formula	symmetry	case	theory	remark	highest phonon wavenumber at q = 0 (without LO–TO splitting) [cm-1]	experiment
SnSiGe₂	P4̄m2, no. 115	uniaxial strain ε = +2.4% along [001]	DFT-PBEsol	without LO-TO splitting	352	-
SiGe	Imm2	-2.25% biaxial strain in the (100) plane	DFT-PBEsol	without LO-TO splitting	507	Si0.5Ge0.5 (diamond-type random alloy, Fd-3m): highest zone-centre phonon = 490 cm⁻¹ (film, 300 K, Raman scattering)